First-principles data

compound; space group; case; method; remark; result; experimental value
Al2LiIO6; R3; fixed LiNi2IO6 cell; GGA-PBEsol; -; computed direct gap E_g,dir 3.029 eV; -
MgCdSeTe; Pmn21; -; DFT-LDA; -; computed direct gap E_g,dir 0.906 eV; -
V2LuLaO8; I-4m2; -; HSE; -; computed direct gap E_g,dir 4.495 eV; -
Ca4N2HBr; R-3m; fixed Sr4N2HBr cell; GGA-PBEsol; -; computed direct gap E_g,dir 2.275 eV; -
LaBaNO; R3m; -1.6% isotropic strain within the (0001) plane; HSE; -; "computed direct gap E_g,dir 1.819 eV; directionally averaged hole effective mass (harmonic mean) 1.010 mₑ"; -
Ta4SrO11; P6322; uniaxially strained by +1% along [1-100]; HSE; -; computed direct gap E_g,dir 5.248 eV; -
Pb2Cs2AsP; R3m; -; r2SCAN50; -; computed direct gap E_g,dir 2.238 eV; -
C4H5N3O2; P1; at 4.5 GPa; RS-DDH; -; computed direct gap E_g,dir 4.067 eV; -
Mg3Se2S; Pm; -; mTASK; -; computed direct gap E_g,dir 5.951 eV; -
LaYO3 (lanthanum yttriate); P-6m2; +0.8% isotropic strain within the (0001) plane; RS-DDH; -; computed direct gap E_g,dir 4.432 eV; -
C7H7NO3S; P-1; at 4 GPa; GW (G0W0 from r2SCAN); -; computed direct gap E_g,dir 3.934 eV; -
Zn3MgS2Se2; Fmm2; -; revPBE0; -; computed direct gap E_g,dir 3.689 eV; -
SnBr2 (stannous bromide); Pnma; uniaxially strained by +1.5% along [001]; HSE; -; computed direct gap E_g,dir 3.149 eV; unstrained SnBr2 (Pnma): band gap 3.4 eV (powder, 300 K, diffuse reflectance)
PbRbIBr2; Cmc21; -; PBE0; -; computed direct gap E_g,dir 4.271 eV; -
NbSrO3; P63mc; at 15 GPa; HSEsol; doubtful; computed direct gap E_g,dir 1.610 eV; -
P3Cl14Br; I4/m; -; HLE17; -; computed direct gap E_g,dir 1.519 eV; -
AlInCu2Se4; Aem2; -; HSE; -; computed direct gap E_g,dir 0.717 eV; -
ordered In0.2Sc0.8N; I4/m; -0.75% isotropic strain within the (001) plane; r²SCAN; -; computed direct gap E_g,dir 1.798 eV; -
C10H4Cl5NO2S; P-1; -; r2SCAN+D3(BJ); -; computed direct gap E_g,dir 2.395 eV; -
CdHg2ZnTe4; I-4; +0.8% biaxial strain in the (001) plane; HSE; -; "computed direct gap E_g,dir 0.761 eV; strain energy E_s 0.567 meV/atom; average in-plane stress (σ_xx + σ_yy)/2 (tensile > 0) 0.372 GPa"; -
LaAu5S4; P-1; -; HSE; -; computed direct gap E_g,dir 1.796 eV; -
ScKSSe; R3m; -; HSE; -; "computed direct gap E_g,dir 3.327 eV; polycrystalline shear modulus in the Voigt-Reuss-Hill approximation 30.83 GPa; E_Hill 76.21 GPa; elastic constant C11 96.29 GPa; elastic constant C12 26.86 GPa; elastic constant C13 25.15 GPa"; -
C4H3N3; Pc; uniaxially strained by +4.5% along [001], zero transverse strain; DD-r2SCANH; -; computed direct gap E_g,dir 7.627 eV; -
CO2; P42/mnm; at 4 GPa; DD-r2SCANH; -; computed direct gap E_g,dir 12.35 eV; -